According to r2SCAN, RuIrAg2Al5 (Pmm2) has a net magnetic moment μ of 0.18 μ_B/atom.

According to WC, rhombohedral Fe$_{2}$CoNi (R3m) has a net magnetic moment μ of 1.83 μ_B/atom.

According to PBE+U, monoclinic TlCoVO$_{4}$ (Cm) has a net magnetic moment μ of 0.00 μ_B/atom.

According to PBE, rhombohedral CaCo$_{4}$O$_{8}$ (R$\bar{3}$m) (under uniaxial strain of +2% in the [0001] direction) has a net magnetic moment μ of 0.16 μ_B/atom.

At the PBE level, rhombohedral Co$_{3}$AuSb$_{8}$ (R$\bar{3}$) shows a net magnetic moment μ of 0.00 μ_B/atom.

At the r2SCAN level, hexagonal CoCu (P$\bar{6}$m2) (biaxially strained by +2.25% in the (10$\bar{1}$0) plane, cell otherwise fixed) shows a net magnetic moment μ of 0.90 μ_B/atom.

At the PBEsol level, CaCu5-type YCo$_{5}$ (+2.25% (0001) biaxial strain) shows a net magnetic moment μ of 1.22 μ_B/atom. Experimentally, unstrained YCo5 (CaCu5 type, P6/mmm) has a saturation moment per atom of 1.39 μB (4.2 K).

At the PBE level, rhombohedral NiPt (R$\bar{3}$m) shows a net magnetic moment μ of 0.49 μ_B/atom. When Ni0.5Pt0.5 (alloy, Fm-3m) is measured, the saturation moment per atom is 0.22 μB (average moment per atom).

According to RPBE, pyrophanite (TiMnO$_{3}$) (remark: not the ground state) has a net magnetic moment μ of 1.00 μ_B/atom.

According to optB88-vdW, trigonal CrFeSb$_{2}$ (P$\bar{3}$m1) has a net magnetic moment μ of 0.63 μ_B/atom.

According to PBE, Co2RhNiP2 (P-62m) (+2% uniaxial strain along [0001], other dimensions held) has a net magnetic moment μ of 0.18 μ_B/atom.

At the r2SCAN level, monoclinic BaCuNiF$_{7}$ (C2) shows a net magnetic moment μ of 0.00 μ_B/atom.

At the r2SCAN level, L12 Fe$_{3}$Pd (ferromagnetic order) shows a net magnetic moment μ of 2.30 μ_B/atom.

At the WC level, a freestanding sheet of CuCl$_{2}$ (cupric chloride) (uniaxial strain of +1.5% in the sheet plane, transverse to the shortest primitive vector) (remark: doubtful) shows a net magnetic moment μ of 0.04 μ_B/atom.

At the LDA level, hexagonal WReS$_{2}$Se$_{2}$ (P$\bar{6}$m2) shows a net magnetic moment μ of 0.00 μ_B/atom.

According to PBE, CoRhAl2 (P4/mmm) (on the lattice of RuRhAl2) has a net magnetic moment μ of 0.00 μ_B/atom.

According to PBE, trigonal RhCo$_{2}$ (P$\bar{3}$m1) has a net magnetic moment μ of 1.36 μ_B/atom.

At the PBE level, Heusler CrFe$_{2}$Al shows a net magnetic moment μ of 0.00 μ_B/atom. In the lab, it shows a saturation moment per atom of 0.3952 μB (2 K, SQUID).

At the AM05 level, orthorhombic CrPtPdNi (Cmmm) shows a net magnetic moment μ of 0.58 μ_B/atom.

At the r2SCAN level, Ge2VSbTe5 (P3m1) (+1.6% biaxial strain in the (0001) plane, other dimensions held) shows a net magnetic moment μ of 0.24 μ_B/atom.

According to LDA, RuCoNi3Al5 (Amm2) (-1.5% uniaxial strain along [010]) has a net magnetic moment μ of 0.02 μ_B/atom.

According to LDA (VWN), cubic V$_{2}$MnSi (Fm$\bar{3}$m) has a net magnetic moment μ of 0.07 μ_B/atom.

At the PBEsol level, wurtzite manganese monoxide (ferromagnetic (11$\bar{2}$0) planes stacked antiferromagnetically) shows a net magnetic moment μ of 0.00 μ_B/atom.

According to PBEsol, GdAgGe (P-62m) (-0.8% biaxial strain in the (0001) plane) has a net magnetic moment μ of 2.34 μ_B/atom.

At the r2SCAN level, orthorhombic Rb$_{2}$Ni$_{6}$O$_{7}$ (Pnnm) shows a net magnetic moment μ of 0.00 μ_B/atom.

According to PBE, orthorhombic IrCo$_{2}$Ni (Pmmm) (remark: not the ground state) has a net magnetic moment μ of 1.02 μ_B/atom.

At the PBEsol level, HFeSe2 (Pnnm) (+1.6% biaxial strain in the (001) plane) shows a net magnetic moment μ of 0.21 μ_B/atom.

According to PBEsol, monoclinic NbMnPb$_{2}$Si$_{2}$ (C2/m) has a net magnetic moment μ of 0.54 μ_B/atom.

According to PBEsol, Mn2ZrTiO6 (R3) (+1.5% uniaxial strain along [1-100]) has a net magnetic moment μ of 0.00 μ_B/atom.

At the LDA+U level, tetragonal MgCr$_{2}$O$_{4}$ (magnesium chromite) (I4$_{1}$/amd) shows a net magnetic moment μ of 0.00 μ_B/atom.

According to PBE+U, rhombohedral BaPb$_{3}$V$_{4}$O$_{12}$ (R$\bar{3}$) has a net magnetic moment μ of 0.10 μ_B/atom.

According to PBEsol, cubic MnCoGa$_{2}$ (Fm$\bar{3}$m) has a net magnetic moment μ of 0.37 μ_B/atom. In experiments on MnCoGa2 (Fm-3m), the saturation moment per atom is 0.335 μB (5 K, magnetometry).